Calculated properties

When the MoNi8 (100) surface in #139 (d_slab = 7.4 Å) is calculated with HSE06, the magnetic moment per atom is 0.64 μ_B/atom. We ran MGGAC on the MnTa4 (110) surface in #87 (d_slab = 15.3 Å) and found that its density of states N(E) averaged over approximately EF ± 0.2 eV is 0.706 states/eV per atom. When a neutral Ta vacancy (next to 3 C and 3 N) in TaNbCN in P3m1 (48-atom cell, from the pure elements) is calculated with SCAN+rVV10 (remark: doubtful: it includes the strain energy of another functional's geometry), the formation enthalpy is 3.45 eV. We ran r2SCAN on the SbTaTi (100) surface in #139 (d_slab = 6.0 Å) and found that its density of states N(E) averaged over approximately EF ± 0.2 eV is 1.020 states/eV per atom. We ran HSE06 on Co3Ni in P-6m2 and found that its calculated band gap Eg is 0.00 eV. Experimentally, Ba3Fe3O14Si2Ta (P321) has a = 8.523, c = 5.235 Å (295 K, X-ray powder diffraction). We ran r2SCAN on Ba3Fe3O14Si2Ta in #150 (remark: not the ground state) and found that its cell parameter a is 8.583 Å and its unit-cell edge length c is 5.244 Å. In experiments on Au2InY (Fm-3m), the volume is 20.47 Å³/atom (diffraction). We ran r²SCAN+SOC on L21 Au2InY and found that its average volume per atom is 20.9 Å^3/atom. We ran r2SCAN on Ag3Au2 in #12 and found that its cell parameter a is 5.056 Å, its cell length b is 14.50 Å, its unit-cell edge length c is 2.885 Å, its density is 13.71 g/cm^3, its average nearest-neighbor distance is 2.885 Å and its average bond length from Au to its 12 closest atoms is 2.909 Å. When a thin (10-10)-oriented layer of AlAuNiZr (~11 Å thick, outermost Au replaced by Pd) is calculated with PBEsol, the calculated band gap Eg is 0.00 eV. We ran PBEsol on CoO6SeSr in #149 and found that its elastic stiffness constant C13 is 61.70 GPa, its elastic stiffness constant C33 is 146.6 GPa, its elastic stiffness constant C44 is 43.88 GPa, its maximum local spin moment is 0.664 Bohr magnetons, its Poisson's ratio νH in the Hill approximation is 0.306 and its polycrystalline longitudinal elastic wave velocity vl is 6.221 km s⁻¹. When CdHg2S3 in Cmc21 is calculated with PBEsol (remark: doubtful: the gap is so narrow that the bands may be crossed or inverted), the calculated band gap Eg is 0.03 eV. When the La5NiTe2 (010) surface in #55 (d_slab = 6.3 Å) is calculated with LDA, the WF is 3.13 eV. When a neutral As-on-Co antisite in LaCoAs2 in P4/nmm (32-atom cell, from the pure elements) is calculated with MACE-MPA-0 (machine-learned potential), the formation enthalpy is 2.00 eV. When a lead-on-manganese substitution (Pb_Mn) in G-phase Al12Mn (site fraction 1/4) is calculated with r²SCAN+rVV10, the substitution energy is 4.85 eV. We ran r2SCAN on a neutral platinum monovacancy (V_Pt) in CdLu4Pt in #216 (24-atom supercell, elemental reference states) and found that its formation enthalpy is 3.59 eV. We ran HSE06 on AgPd2Y4 in #166 and found that its calculated band gap Eg is 0.00 eV.